Compound & Symmetry & Theory & Result & measured \\
\hline
Cs₃Ag₃Sb₂ & #166 & r²SCAN+D3(BJ)-ATM+SOC & enthalpy of formation -0.42 eV atom⁻¹ & - \\
CaAg₂Ge₂ & #69 & r2SCAN meta-GGA & cell volume per atom 20.4 Å³ per atom & CaAg2Ge2 (I4/mmm): volume = 20.49 Å³/atom (diffraction) \\